DFT results

Within r2SCAN+D3(BJ), a substitutional tantalum impurity at the zirconium site (Ta_Zr) in ZrPt2Se4Te2 (space group P3m1) (1 out of 4) is found to have a DOS within ~0.4 eV of EF of 0.277 states/eV per atom.

A neutral Ni vacancy (next to 5 Co and 7 Ni) in Co7Ni5 (space group Pmm2) (36-atom cell) was studied in DFT (PBEsol), where its average outward movement of the atoms coordinating the defect site equals -0.023 Å and its greatest distance moved by any host atom equals 0.034 Å.

ordered ZnS0.2Se0.8 (space group I-4) was studied in DSH, where its calculated band gap equals 3.07 eV. Experiment gives ZnS0.2Se0.8 (P63mc) a band gap of 2.84 eV (nanostructure, UV-vis absorption edge).

Within DFT (PBEsol), a substitutional aluminum impurity at the magnesium site (Al_Mg) in BaMgSi (space group Pnma) (1 out of 8) is found to have a calculated occupied-unoccupied gap of 0.000 eV.